Calculated properties

crystal & space group & expt. & theory & remark & result \\
\hline
Sc2AlSi2 & Pbam & - & r2SCAN & - & calculated band gap 0.0 eV \\
RbTaB2O6 & Pmn21 & - & HSE06 & - & calculated band gap 5.2 eV \\
palladium difluoride (PdF2) & Pbcn & PdF2 (phase not stated): density = 5.76 g/cm³, cohesive energy = 3.46 eV per atom (heats of formation) & r2SCAN & - & density 5.81 g/cm³; energy above competing phases 11 meV/atom; cohesive energy 3.36 eV/atom \\
La2SbO2 & I4/mmm & - & PBE & - & density 6.16 g/cm³; energy above competing phases -73 meV/atom; cohesive energy 6.18 eV/atom; states at Fermi level 0.18 per eV per atom \\
U2TaC3 & P63/mmc & - & r2SCAN & - & net moment 0.0 μB/atom \\
Co2Sc3F15 & P2/m & - & r²SCAN+U & - & energy of formation -3.4 eV/atom \\
HgInGaTe4 & I-4 & - & r²SCAN+rVV10 & - & calculated least direct gap 1.05 eV \\
ScBeSi & I41md & - & r2SCAN & - & bulk modulus 106 GPa \\
K2PtAs2 & Cmcm & - & PBE & - & calculated least direct gap 0.15 eV \\
CsCl-type ZrZn & - & volume = 18.56 Å³/atom (diffraction) & PBE & - & volume 19 Å³/atom \\
bismuth trichloride (BiCl3) & P-1 & - & HSE06 & - & calculated least direct gap 4.34 eV \\
Ra2LuNbO6 & Fm-3m & - & r2SCAN & - & electronic permittivity 4.58; lowest optical vibration at Γ 90 cm⁻¹; highest vibration at Γ, with the longitudinal shift 771 cm⁻¹ \\
Sr2FePtO6 & P4mm & - & r²SCAN+U & - & density 7.09 g/cm³; states at Fermi level 0.307 per eV per atom \\
SrEuNb2O6 & Imm2 & - & r2SCAN & - & largest atomic moment 6.74 μB; magnetisation 0.62 T; size of the spin polarisation at Fermi level 7 %; lead of parallel spins over the best other order 0.0 meV per magnetic atom \\
CaMnTeO6 & P312 & - & r2SCAN & - & calculated least direct gap 2.95 eV \\
CaF2-type uranium dinitride & - & density = 11.73 g/cm³ (face-centred cubic) & r2SCAN & - & density 12.12 g/cm³; cohesive energy 6.57 eV/atom \\
cinnabar (mercuric sulfide) & P3221 & band gap = 2.0 eV (hexagonal, 300 K) & DD-RSH-CAM with spin-orbit coupling & - & calculated band gap 2.4 eV \\
half-Heusler TiRhSb & - & - & r²SCAN+rVV10 & - & shear modulus 63 GPa; Young's modulus 167 GPa \\
Na2Cd3Mo3F18 & C2 & - & r²SCAN+U & the magnetic order is undecided & net moment 0.0 μB/atom \\
LuAlO3 & Ia-3 & - & HSE06 & - & volume 11 Å³/atom \\
Zr2AsTe & P63/mmc & - & r2SCAN & - & bulk modulus 102 GPa \\
Ba4NBr4F & I222 & - & r²SCAN+rVV10 & - & volume 32 Å³/atom \\
Rb2BaCrI6 & P21 & - & r²SCAN+rVV10 & - & calculated least direct gap 1.27 eV \\
Li2EuSiO4 & I-42m & - & r2SCAN & - & net moment 0.9 μB/atom \\
Ta8GeTe2 & I4/mmm & - & PBE & - & volume 20 Å³/atom \\
FeCrBr4 & P2/c & - & r²SCAN+U+rVV10 & - & volume 26 Å³/atom \\
AgZnF5 & P-1 & - & r2SCAN & - & calculated band gap 0.8 eV \\
Li2FeCrO4 & P2/c & - & PBE & - & volume 9 Å³/atom \\
LuPdZn2 & F-43m & - & r2SCAN & - & energy of formation -0.5 eV/atom \\
TiHg & P4/mmm & volume = 18.29 Å³/atom (diffraction) & r2SCAN & - & volume 19 Å³/atom \\
CoPtH2 & R-3m & - & r2SCAN & - & net moment 0.0 μB/atom \\
CsTl2CuF5 & P4/mbm & - & r2SCAN & - & volume 19 Å³/atom \\